Calculated properties

ReFe3, (0001) thin film, ~10 Å slab cut parallel to {0001} of the hexagonal parent structure, with Os occupying the outermost Fe sites; DFT-r2SCAN (remark: doubtful); near-Fermi-level density of states (DOS, window half-width ≈ 0.2 eV) 0.932 states/eV per atom
trigonal Te in P3121, (10-11) surface, 14.8 Å film; PBE+D3(BJ) (remark: doubtful: it includes the strain energy of another functional's geometry); surface formation energy 0.90 J m⁻²
pyrite-type NiS2 in Pa-3, (001) surface, 5.5 Å film; DFT-PBEsol; surface formation energy 0.36 J m⁻²
Hf2TaNbC4 in P2/m; DFT-PBE; near-Fermi-level density of states (DOS, window half-width ≈ 0.4 eV) 0.292 states/eV per atom
chromium silicon telluride in R-3, two-dimensional structure, 1L nanosheet; rVV10; magnetization M 0.60 μ_B/atom
InScN2 in P3m1, (11-20) surface plane, slab thickness = 3.5 Å; AM05; valence band maximum below the vacuum level 4.25 eV
Ni2AlAs in Pmc21, (010) surface plane, slab thickness = 11.1 Å; DFT-PBE; near-Fermi-level density of states (DOS, window half-width ≈ 0.2 eV) 0.517 states/eV per atom
HgZn2SeTe2 in P3m1, (11-20) surface plane, slab thickness = 6.4 Å; DFT-PBEsol; valence band maximum below the vacuum level 5.26 eV
GeSiO4 in Cmmm; rev-vdW-DF2; calculated E_g 2.98 eV
PdTa2S3Se3 in Cm, two-dimensional structure, layer count 2; PBE+D3(BJ); near-Fermi-level density of states (DOS, window half-width ≈ 0.2 eV) 0.157 states/eV per atom
HfZrSi2 in P21/m, (010) surface plane, slab thickness = 7.6 Å; DFT-PBE; near-Fermi-level density of states (DOS, window half-width ≈ 0.2 eV) 0.454 states/eV per atom
zirconium titanate in P21; MACE-MPA-0 (machine-learned potential); formation energy -3.30 eV per atom; vs experimental value: ZrTiO4 (orthorhombic alpha-PbO2 type, disordered, Pbcn): formation enthalpy -2015 kJ/mol (powder, 298 K, oxide-melt solution calorimetry with tabulated oxide enthalpies)
chromium antimonide, (10-10) thin film, ≈10 Å thick, Sb → P substitution at the outermost Sb sites; DFT-PBEsol; WF 4.53 eV
BiCuSeO in P4/nmm, (100) surface plane, slab thickness = 4.0 Å; DFT-PBE; calculated minimum vertical band gap 0.499 eV
GaAl3As3Bi in R3m, (11-20) surface plane, slab thickness = 6.2 Å; DFT-PBEsol; valence band maximum below the vacuum level 4.78 eV
In3Al3P2Sb4 in P3m1, V(P)⁰ defect (next to 4 Al), supercell size: 36 atoms; DFT-PBE (remark: doubtful); total spin moment m_s of the cell 0.094 Bohr magnetons; highest spin moment of any atom 0.005 Bohr magnetons